VMo2NiSi2 [Pmma] was studied in PBE, where its mass density equals 7.327 g/cc, its average nearest-neighbor distance equals 2.445 Å, its lattice parameter a equals 4.934 Å, its b lattice parameter equals 3.700 Å, its cell parameter along the c axis equals 8.880 Å and its average of the 4 shortest interatomic distances from the Mo site equals 2.580 Å. LaSbFe2O6 [R32] was studied in PBEsol, where its magnetic moment equals 0.60 μB per atom. La2WMoN6 [Pmm2] was studied in r²SCAN+rVV10, where its atomic volume equals 13.2 Å³ per atom. Within r²SCAN, NbP [P-6m2] (remark: without LO-TO splitting) is found to have an ω_max(Γ) of 367 cm-1. Experiment gives NbP (I41md) a highest zone-centre phonon of 391 cm⁻¹ (single crystal, Raman at room temperature). Zn6Cu2CO [P4/mmm] was studied in PBE, where its density of states within about 0.2 eV of the Fermi energy equals 0.256 states/eV per atom. Within LDA, wurtzite GaAs is found to have an elastic Debye temperature θD of 339.5 K. In the lab, GaAs (F-43m) shows a Debye temperature of 360 K (effective value at 300 K). ScZrGa2 [Pmmm] ((001) plane strained biaxially by +1%) was studied in r²SCAN, where its density of states within about 0.2 eV of the Fermi energy equals 0.692 states/eV per atom and its average Fermi velocity equals 3.812 10⁵ m/s. Within PBE0, Cu2ZnSnS3Se [P1] is found to have a calculated band gap of 1.88 eV. Pb3SiS8 [R-3m] (+1.6% biaxial strain in the (0001) plane, other dimensions held) was studied in PET-MAD-S 1.6 (machine-learned potential), where its strain energy equals 2.912 meV atom⁻¹ and its direction-averaged in-plane stress σip (positive for tension) equals 1.162 GPa. Ru2Ir5Co5 [P3m1] (+1% biaxial strain in the (10-10) plane) was studied in PBEsol (remark: doubtful), where its magnetic moment equals 0.62 μB per atom. Within PBEsol, ScNbO4 [Pmn2_1] is found to have an E_form of -3.06 eV atom⁻¹. ordered ReS1.25Se0.75 [Pm] was studied in PBE+D3(BJ), where its atomic volume equals 18.3 Å³ per atom.